Calculated properties

| Crystal | Space group | System | Method | Remark | Result | experiment |
|---|---|---|---|---|---|---|
| rock salt zirconium nitride | - | - | AM05 | - | atomic volume 11.8 Å^3/atom | volume 11.99 Å³/atom (diffraction) |
| Ba2YS3 | C2/m | - | SevenNet-l3i5 (machine-learned potential) | - | K0 49 GPa | - |
| AlGa₂Se₃ | P-1 | - | rVV10 | doubtful: it relaxed to a cell whose proportions differ from the given one's by over 8% | formation energy from the elements -0.62 eV atom⁻¹ | - |
| Sc5AlN6 | Pmmm | neutral Sc vacancy (site 1 of 3), 48-atom cell, from the pure elements | r2SCAN+D3(BJ) | - | formation enthalpy 10.41 eV | - |
| HfZr₂TiTe₈ | P2/m | Sb_{Te} defect (next to 1 Ti and 2 Zr), sublattice concentration 1/16 | r2SCAN | doubtful: it includes the strain energy of another functional's geometry | substitutional energy 1.38 eV | - |
| epsilon-indium monoselenide | - | - | DD-r2SCANH | - | computed widest band gap in the vicinity of the Fermi level 1.500 eV; computed energy gap between occupied and unoccupied states 1.500 eV | band gap 1.31 eV (4 K, near-band-edge photoluminescence peak) |
| silver aluminum selenide (AgAlSe₂) | R-3m | Se_{Al}× defect, pure-element reservoirs, 28-atom supercell | AM05 | - | formation enthalpy 3.53 eV | - |
| Sc2Ga3AlN6 | C2/m | (100) surface, 4.5 Å film | HSE06 | - | ionization energy 3.53 eV | - |
| SrSnO3 | R-3c | (11-20) surface, 11.5 Å film | PBEsol | - | ionization energy 6.21 eV | SrSnO3 (Pnma): ionisation energy 8.024 eV (film, 11 nm, in situ UPS) |
| Au₂Ag₃In₂(001) slab | C2/m | 13.1 Å thick film | OFR2 | - | E_vac − EF 4.12 eV | - |
| La2Rh4Ge3Si | P-4m2 | neutral La vacancy, 30-atom cell | r2SCAN | - | D(E) averaged from about 0.4 eV below to about 0.4 eV above EF 0.547 states/eV per atom | - |
| ordered MgS₀.₅Te₀.₅ | R3m | - | HSE06 | - | computed widest band gap in the vicinity of the Fermi level 2.328 eV; computed energy gap between occupied and unoccupied states 2.328 eV | - |